First-principles data

GaScO3 [P3m1]
functional: MACE-MPA-0 (machine-learned potential)
min. optical phonon freq. at Γ (imag. as negative): 77.11 cm^-1

Hf₂ZrS₃Se₃ [P3m1], biaxial ε∥ = +0.75%, (0001) plane
functional: rev-vdW-DF2
remark: doubtful: the gap is so narrow that the bands may be inverted
conduction-band effective mass: 0.46 m0

strontium zirconium titanium oxide (Sr₂ZrTiO₆) [P4mm]
functional: PBE
atomic volume: 13.5 A^3/atom

lead iron zirconium oxide (PbFe₂ZrO₆) [R3]
functional: LDA
maximum local spin moment: 3.632 μ_B

cubic AlBiO₃
functional: LDA
atomic volume: 10.3 A^3/atom

Ti-Ta-Re compound TiTaRe₂ [Pmmm], biaxially strained by +2% in the (010) plane, cell otherwise fixed
functional: revPBE
electronic DOS in a window of about ±0.2 eV centered on the Fermi energy: 0.515 states/eV per atom

Mo4SSe3Te4 [P3m1], +1.6% biaxial strain in the (0001) plane
functional: PET-OMat-S+D3(BJ) (machine-learned potential)
strain energy: 6.306 meV per atom
half-trace of the in-plane stress tensor (compression negative): 2.802 GPa

ordered PtSb₀.₅As₀.₅ [P6̄m2]
functional: SevenNet-0 (machine-learned potential)
enthalpy of formation: -0.35 eV per atom

lutetium indium gallium selenide (Lu₂InGaSe₆) [P3̄m1]
functional: HSEsol
remark: doubtful: the step to a band edge, which was taken from another method's bands, may not hold here
computed bandgap: 0.00 eV

Cr (chromium metal) [Im3̄m]
functional: PET-OMat-S (machine-learned potential)
polycrystalline longitudinal sound velocity: 6.957 km/s
transverse sound velocity vt of the polycrystalline aggregate: 3.976 km/s
θD from elastic constants: 581.5 K
lab value: longitudinal speed of sound = 6608 m/s (293 K), transverse speed of sound = 4.03 km/s (polycrystal, 293 K), Debye temperature = 630 K (bcc)

Zn₄GeSiO₈ [P3m1]
functional: SevenNet-0 (machine-learned potential)
remark: without LO-TO splitting
top zone-centre optical mode: 875 cm^-1

CoFe2Pt [P4/mmm]
functional: AM05
remark: not the ground state; doubtful: it includes the strain energy of another functional's geometry
enthalpy of formation: -0.05 eV per atom

MgZnSiO₄ [Imma], biaxial ε∥ = +1.6%, (001) plane
functional: MACE-MPA-0 (machine-learned potential)
atomic volume: 10.3 A^3/atom

Cu2H2OS [Pm]
functional: PBEsol+U
conduction-band effective mass: 0.28 m0

Sb₂SeTe₂, two-dimensional structure, isotropic in-plane strain of +0.5%
functional: PBEsol
remark: doubtful
EA: 4.74 eV

barium manganese antimonide (BaMnSb₂) [I4/mmm]
functional: PBE
atomic volume: 30.5 A^3/atom
lab value: volume = 31.22 Å³/atom (diffraction)

CdZn5S3Se3 [Cm]
functional: Stillinger-Weber (force field)
K0: 74 GPa

indium gallium aluminum oxide (InGaAl₂O₆) [R3]
functional: PBEsol
enthalpy of formation: -2.39 eV per atom

cobalt nickel boride (CoNiB₂) [Pmn2₁]
functional: PET-OMat-S (machine-learned potential)
min. optical phonon freq. at Γ (imag. as negative): 186.4 cm^-1

CuAu-ordered In₀.₅Ga₀.₅Sb [P4̄m2]
functional: MS2
enthalpy of formation: -0.10 eV per atom

tetragonal tungstic oxide [P4/ncc], biaxial ε∥ = +3%, (100) plane
functional: PBE
remark: doubtful
harmonic mean of the directional hole effective masses: 1.613 m0

Mg4Zn3O7 [R-3m], +2.4% biaxial strain in the (0001) plane
functional: r2SCAN
computed Eg (direct): 2.562 eV

breithauptite (nickel monoantimonide)
functional: r2SCAN
electronic DOS in a window of about ±0.2 eV centered on the Fermi energy: 0.486 states/eV per atom
mean Fermi velocity ⟨vF⟩: 6.378 10⁵ m/s

Cu-Ni-Sn compound Cu₂NiSn [Pmmn]
functional: PBE
electronic DOS in a window of about ±0.2 eV centered on the Fermi energy: 0.464 states/eV per atom